DFT results

Calculations on ScPS2Se2 (P1, no. 1) with DFT (LDA) yield a theoretical lowest direct bandgap of 0.714 eV.
In the lab, unstrained CsSn2Br5 (I4/mcm) shows an optical gap of 3.3 eV (powder, diffuse reflectance). Calculations on CsSn2Br5 (I4/mcm, no. 140) (+3% strain applied along the [110] axis) with PBEsol+D3 yield a theoretical lowest direct bandgap of 2.386 eV.
Calculations on LiSbS2 (Pnma, no. 62) with PBEsol+D3 yield a theoretical lowest direct bandgap of 1.529 eV.
With hybrid DFT (HSE06), we obtain for LiHSe (Cc) a theoretical lowest direct bandgap of 3.822 eV and an optical transition energy (median) of 8.014 eV.
With hybrid DFT (HSE06), we obtain for In2Al2As3Sb (Fmm2, no. 42) a theoretical lowest direct bandgap of 1.167 eV.
Calculations on strontium zirconium oxide (SrZrO3) (Cmcm, no. 63) with TPSS yield a theoretical lowest direct bandgap of 3.692 eV.
With rSCAN, we obtain for TlAuS2 (Cmcm) a theoretical lowest direct bandgap of 1.217 eV.
With DD-PBE0, we obtain for InGaAl2N4 (C2/m, no. 12) a theoretical lowest direct bandgap of 3.425 eV.
Calculations on Sr2Ca2Sb2Se (I4/mmm, no. 139) with hybrid DFT (HSE06) yield a theoretical lowest direct bandgap of 1.587 eV.
Calculations on HfSn3S7Se (R3m) with hybrid DFT (HSE06) yield a theoretical lowest direct bandgap of 1.636 eV.
Calculations on Ba3In2O6 (I4/mmm) (+1.5% uniaxial strain along [100]) with PBE0 yield a theoretical lowest direct bandgap of 3.448 eV.
Calculations on GeH3BCl5NSi (P21/m, no. 11) with r²SCAN+D3(BJ) yield a theoretical lowest direct bandgap of 5.580 eV.
Calculations on C3H3BrO2 (Cmc21) (at 2 GPa) with r²SCAN+D3(BJ) yield a theoretical lowest direct bandgap of 3.081 eV.
Experimentally, unstrained BaO (NaCl type, Fm-3m) has a smallest direct gap of 3.98 eV (single crystal, 2 K, direct gap at X point). With hybrid DFT (HSE06), we obtain for NiAs-type barium monoxide (P63/mmc, no. 194) (ε_biax = -1% in the (10-10) plane) a theoretical lowest direct bandgap of 3.838 eV, a strain energy per atom of 1.930 meV per atom and an average in-plane stress (tensile positive) of -1.411 GPa.
With hybrid DFT (HSE06), we obtain for Cd2Mg6S5Te3 (P3m1, no. 156) (ε_biax = +1% in the (0001) plane) a theoretical lowest direct bandgap of 1.445 eV, a hole eff. mass (directional harmonic avg.) of 0.385 m₀, a strain energy per atom of 1.327 meV per atom and an average in-plane stress (tensile positive) of 0.835 GPa.
With HSE06+D3, we obtain for C7H4BrNO (P21, no. 4) (under 2 GPa pressure) a theoretical lowest direct bandgap of 3.559 eV.
As measured, unstrained Al2SiO5 (kyanite, P-1) has a band gap of 9.4 eV (300 K, normal-incidence specular reflectance). Calculations on kyanite (Al2SiO5) (uniaxial ε_[010] = +3%, ε⊥ = 0) with hybrid DFT (HSE06) yield a theoretical lowest direct bandgap of 7.487 eV and a longitudinal stress in uniaxial tension (+) or compression (−) of 10.58 GPa.
Calculations on Pb3Cd2S5 (R3m, no. 160) with hybrid DFT (HSE06) yield a theoretical lowest direct bandgap of 1.719 eV.
Measurements on unstrained MgGeO3 (Pbca) find an optical gap of 5.68 eV (polycrystal, 295 K, diffuse reflectance). With hybrid DFT (HSE06), we obtain for ilmenite-type magnesium metagermanate (R-3, no. 148) (+1% strain applied along the [0001] axis) a theoretical lowest direct bandgap of 6.114 eV, a hole eff. mass (directional harmonic avg.) of 1.532 m₀, a strain energy per atom of 0.753 meV per atom and a longitudinal stress in uniaxial tension (+) or compression (−) of 2.865 GPa.
Calculations on Mo3SSe5 (Cm) with LMBJ yield a theoretical lowest direct bandgap of 1.481 eV.
With hybrid DFT (HSE06), we obtain for NaAgBaFeV2O8 (P3m1) (+2% biaxial strain in the (0001) plane, other dimensions held) (remark: doubtful: a missing or small moment may come from starting with too little spin, or none) a theoretical lowest direct bandgap of 3.300 eV.
With HSE06+D3, we obtain for SiSe2 (Ibam) (+1.5% uniaxial strain along [100], other dimensions held) a theoretical lowest direct bandgap of 3.249 eV and a hole eff. mass (directional harmonic avg.) of 1.481 m₀.
With hybrid DFT (HSE06), we obtain for Cd3HgSSe3 (P3m1, no. 156) a theoretical lowest direct bandgap of 1.134 eV.
Calculations on CrNiF6 (R-3, no. 148) with r²SCAN0 yield a theoretical lowest direct bandgap of 3.856 eV and a largest local magnetic moment (spin contribution) of 1.833 Bohr magnetons.
With hybrid DFT (HSE06), we obtain for Hg3Zn3S4Se2 (P3m1) (-1.5% uniaxial strain along [11-20]) a theoretical lowest direct bandgap of 0.681 eV, a strain energy per atom of 1.058 meV per atom and a longitudinal stress in uniaxial tension (+) or compression (−) of -0.905 GPa.
Measurements on unstrained SiO2 (P42/mnm) find an optical gap of 8.75 eV (single crystal, 290 K, optical absorption threshold). With hybrid DFT (HSE06), we obtain for moganite (silicon dioxide) (C2/c, no. 15) (-3% strain applied along the [100] axis) a theoretical lowest direct bandgap of 8.046 eV.
Calculations on strontium thioaluminate (SrAl2S4) (I422, no. 97) (at the lattice parameters of BaAl2S4) with hybrid DFT (HSE06) yield a theoretical lowest direct bandgap of 4.846 eV.
Calculations on MgCd2HgS4 (I-42m, no. 121) (uniaxial ε_[100] = +1.6%, ε⊥ = 0) with DFT (r2SCAN) yield a theoretical lowest direct bandgap of 1.551 eV.
With hybrid DFT (HSE06), we obtain for Y2ScGaN4 (Pmm2, no. 25) (at the lattice parameters of Y2ScInN4) a theoretical lowest direct bandgap of 1.681 eV.
Calculations on ZrGeTe4 (Cmc21, no. 36) (under 1.5 GPa pressure) with hybrid DFT (HSE06) yield a theoretical lowest direct bandgap of 0.720 eV.
With DFT-PBEsol, we obtain for CdHg3MgTe5 (R3m) (at 1.5 GPa) (remark: doubtful: the gap is so narrow that the bands may be crossed or inverted) a theoretical lowest direct bandgap of 0.110 eV.
When Ga2S3 (Cc) is measured, the band gap is 3.2 eV. Calculations on gallium sesquisulfide (Ga2S3) (I41md, no. 109) with DFT-PBEsol yield a theoretical lowest direct bandgap of 2.446 eV.